Computed values

[r2SCAN] trigonal CaRbSbCl6 in P312, #149: volume per atom = 33.9 Å^3/atom
[r2SCAN] Pb2CuInO3S in P4/nmm: volume per atom = 16.4 Å^3/atom
[r2SCAN] hexagonal Fe5Si in P-62m, #189 (remark: doubtful): volume per atom = 11.7 Å^3/atom
[SevenNet-0 (machine-learned potential)] tetragonal Ni3RuY4 in I4/mmm, #139: volume per atom = 19.6 Å^3/atom
[SevenNet-l3i5 (machine-learned potential)] orthorhombic PbCdLi2O4 in Imma, #74, Imma configuration, 62% heteroatomic pairs: volume per atom = 11.9 Å^3/atom
[r2SCAN] V2N in I41/amd: volume per atom = 10.6 Å^3/atom
[r2SCAN] monoclinic Mo2BaO5 in C2/m, #12: volume per atom = 12.7 Å^3/atom
[SevenNet-l3i5 (machine-learned potential)] tetragonal Ni2AgSbTe4 in I-42m, #121: volume per atom = 28.2 Å^3/atom
[PET-OMat-S (machine-learned potential)] tetragonal germanium carbide in P-4m2, #115 (remark: doubtful: it relaxed to a cell whose proportions differ from the given one's by over 8%): volume per atom = 12.6 Å^3/atom
[GFN1-xTB (tight binding)] In5AlP5Sb in Pmm2: volume per atom = 26.5 Å^3/atom
[WC] trigonal Al2GaAs3 in P3m1, #156: volume per atom = 23.3 Å^3/atom
[r2SCAN] orthorhombic Al3Cu3MoNb in Pmm2, #25: volume per atom = 14.2 Å^3/atom
[PBEsol] monoclinic VTiMnTe4 in Cm, #8 (remark: not the ground state): volume per atom = 22.2 Å^3/atom
[PET-OMat-S (machine-learned potential)] monoclinic SrP3 in C2/m, #12, under 2 GPa: volume per atom = 21.4 Å^3/atom
[SevenNet-0 (machine-learned potential)] rhombohedral Ga4Pd2CoCa in R-3m, #166: volume per atom = 17.1 Å^3/atom
[HSE06] cubic SnIrZrLi in F-43m, #216: volume per atom = 16.6 Å^3/atom
[r2SCAN] monoclinic PbSnPd6In4 in C2/m, #12, (100)-plane biaxial strain: -0.5%: volume per atom = 18.1 Å^3/atom
[PBEsol] hexagonal HfPo in P6_3/mmc, #194: volume per atom = 25.0 Å^3/atom; vs experiment: volume 23.95 Å³/atom (diffraction)
[r2SCAN] cubic Fe2Ba2O7 in Fd-3m, #227: volume per atom = 13.2 Å^3/atom
[PBEsol] cubic cobalt metal in Fm-3m, #225: volume per atom = 10.4 Å^3/atom; vs experiment: volume 11.13 Å³/atom (291 K, diffraction)
[r2SCAN] NiAs-type beryllium telluride, under 20 GPa: volume per atom = 16.0 Å^3/atom
[PET-OMat-S (machine-learned potential)] trigonal Ni9FeMn2 in P-3m1, #164: volume per atom = 11.2 Å^3/atom
[r2SCAN] tetragonal Ni2TaZrGe4 in P4mm, #99: volume per atom = 15.4 Å^3/atom
[PBEsol] HfNb2Si2C5 in R3m: volume per atom = 12.8 Å^3/atom
[BEEF-vdW] tetragonal dinickel phosphide in I4/mcm, #140: volume per atom = 11.7 Å^3/atom; vs experiment: Ni2P (P-62m): volume 11.17 Å³/atom (diffraction)
[AM05] orthorhombic YBO2Se in Cmc2_1, #36, under uniaxial strain of +1.2% in the [010] direction: volume per atom = 19.4 Å^3/atom
[PET-OMat-S+D3(BJ) (machine-learned potential)] monoclinic C16H11BrO in P2_1/c, #14, under 1.5 GPa: volume per atom = 9.3 Å^3/atom; vs experiment: C16H11BrO (P21/c) at ambient pressure: volume 10.64 Å³/atom (153 K, diffraction)
[r2SCAN] monoclinic SnPb7S6Se2 in P2/m, #10: volume per atom = 27.1 Å^3/atom
[MACE-MPA-0 (machine-learned potential)] tetragonal GaFe4Pt4 in I4/mmm, #139: volume per atom = 14.1 Å^3/atom
[MEAM (force field)] tetragonal PtCo3 in I4/mmm, #139, under uniaxial strain of -3% in the [001] direction: volume per atom = 12.4 Å^3/atom
[r2SCAN] orthorhombic MoW2 in Cmcm, #63, (001)-plane biaxial strain: +1.6%: volume per atom = 16.1 Å^3/atom
[PBEsol] Ti5Mo4Al in P4/mmm: volume per atom = 15.5 Å^3/atom